DFT results

- Ba<sub>3</sub>Si<sub>4</sub> (space group P4<sub>2</sub>/mnm, tetragonal), La atom occupying a Ba lattice site (site 2 of 3), 1 in 12: DFT-PBEsol calculated gap between filled and empty levels 0.000 eV
- YCl (yttrium monochloride) (space group R-3m, rhombohedral): rev-vdW-DF2 volume 27.4 Å³/atom
- WMo (space group Cmmm), (100) surface, 7.9 Å film: DFT (LDA) density of states within about 0.2 eV of the Fermi level 1.278 states/eV per atom
- IrO2 (space group P42/mnm), (110) surface, 16.0 Å film: RPBE (remark: doubtful: it includes the strain energy of another functional's geometry) surface energy 1.28 J/m2
- ZrHf3O8 (space group Cmmm), (010) surface, 3.5 Å film: DFT (LDA) work function 5.92 eV
- InGa5As2P4 (space group P1): PBE+D3 (remark: doubtful: it includes the strain energy of another functional's geometry) energy of mixing from Ga3AsP2 and In3AsP2 in the Cmc21 structure 5.403 meV/atom
- AlScN<sub>2</sub>(11-20) surface (space group R3m, rhombohedral), 8.2 Å film: DFT-HSE06 ionization potential 4.79 eV
- 2H-tungsten disulfide (space group P6<sub>3</sub>/mmc, hexagonal), neutral vacancy on the W sublattice, 24-atom cell, S-rich: rev-vdW-DF2 formation energy 3.31 eV
- ZrO<sub>2</sub> (zirconia), (010) slab, about 10 Å thick, with S for the outermost O: HSE06@PBE ionization potential 7.62 eV
- Al<sub>2</sub>CuAg(1 1 0) surface (space group P4mm, tetragonal), 4.0 Å film: DFT (LDA) surface energy 1.30 J/m2
- InSc<sub>2</sub>N<sub>3</sub>(10-10) surface (space group P-3m1, trigonal), 11.2 Å film: DFT-r2SCAN calculated smallest direct gap 0.492 eV
- GeSiCSn (space group P3m1), neutral Ge-on-Sn antisite, 36-atom cell, from the pure elements: DFT (LDA) formation energy 0.21 eV
- GeSn<sub>3</sub>O<sub>8</sub> (space group Immm, orthorhombic): DFT-PBE density 6.472 g/cm³, mean distance to the nearest neighbour 1.992 Å, lattice constant a 6.320 Å, lattice constant b 6.715 Å, lattice constant c 6.732 Å, mean distance from Sn to its 6 nearest neighbours 2.083 Å
- Ga3Al2P2As3 (space group R3m), (11-20) surface, 8.0 Å film: SevenNet-l3i5 (machine-learned potential) surface energy 0.66 J/m2
- Cd<sub>2</sub>BeMg<sub>2</sub>Te<sub>5</sub> (space group Cm, monoclinic), Sb atom occupying a Te lattice site (site 3 of 5), 1 in 15: DFT-PBEsol (remark: doubtful: it includes the strain energy of another functional's geometry) substitution energy 2.05 eV
- Cd<sub>2</sub>As<sub>2</sub>O<sub>7</sub> (cadmium pyroarsenate), (110) slab, about 11 Å thick: rev-vdW-DF2 ionization potential 7.47 eV
- MoWSe<sub>4</sub> (space group Pmma, orthorhombic), 2D slab, 1 layer: DFT-r2SCAN (remark: doubtful) electron effective mass 0.50 m_e
- PtZrS<sub>2</sub>Se<sub>2</sub> (space group Pm, monoclinic), 2D slab, 2 layers: DFT (LDA) (remark: doubtful) electron affinity 5.21 eV
- HfS2, sheet: DFT-PBE calculated band gap 1.31 eV
- Sn<sub>4</sub>CuAu<sub>3</sub>(1 0 0) surface (space group C2/m, monoclinic), 10.8 Å film: PBE+D3 (remark: doubtful: it includes the strain energy of another functional's geometry) surface energy 1.20 J/m2
- r-boron nitride: HSE06@PBE calculated band gap 5.40 eV [observed: optical gap = 5.95 eV (3-layer polytype, 8 K, micro-photoluminescence)]
- Sn<sub>2</sub>GeSiO<sub>8</sub> (space group Cmm2, orthorhombic), neutral Si on the Sn site (site 2 of 2), 24-atom cell, from the pure elements: DFT-r2SCAN formation energy -1.80 eV
- Zn<sub>3</sub>SSe<sub>2</sub>(1 0 0) surface (space group Cmc2<sub>1</sub>, orthorhombic), 17.6 Å film: DFT (LDA) calculated smallest direct gap 1.772 eV
- NbTa(1 0 0) surface (space group Cmmm, orthorhombic), 9.8 Å film: DFT-PBEsol mean distance to the nearest neighbour 2.756 Å, distance between the film's outermost nuclei 7.892 Å, shortest distance between two atoms 2.709 Å
- PbCaS<sub>2</sub> (space group R-3m, rhombohedral): PET-OMAD-S (machine-learned potential) (remark: without LO-TO splitting) highest zone-center phonon 254 cm-1
- Al<sub>3</sub>Ru<sub>2</sub>(0 0 1) surface (space group I4/mmm, tetragonal), 21.4 Å film: MACE-MPA-0 (machine-learned potential) surface energy 1.45 J/m2
- Sn<sub>2</sub>HfS<sub>5</sub>Se (space group Cm, monoclinic), 2D slab, 1 layer: r2SCAN+D3(BJ) electron effective mass 0.59 m_e
- Cd<sub>3</sub>Mg<sub>3</sub>SeTe<sub>5</sub> (space group P3m1, trigonal), Sb atom occupying a Mg lattice site (site 2 of 3), 1 in 9: DFT-r2SCAN (remark: doubtful: the moment doesn't fit the electron count, so bands are partly filled on this k-mesh) net spin moment of the cell 0.780 μB, largest spin moment on one atom 0.223 μB
- Si2GeC (space group P63mc): GFN1-xTB (tight binding) volume 16.6 Å³/atom
- SiSn (space group P3m1, trigonal), As atom occupying a Sn lattice site (site 4 of 6), 1 in 18: r2SCAN+D3(BJ) (remark: doubtful) density of states within about 0.4 eV of the Fermi level 0.167 states/eV per atom
- CdZnGeO4 (space group Pmc21): DFT-PBEsol formation energy -1.47 eV/atom
- Ga<sub>3</sub>AsSb<sub>2</sub>(1 0 0) surface (space group I-4m2, tetragonal), 10.6 Å film: DFT-PBE electron affinity 4.07 eV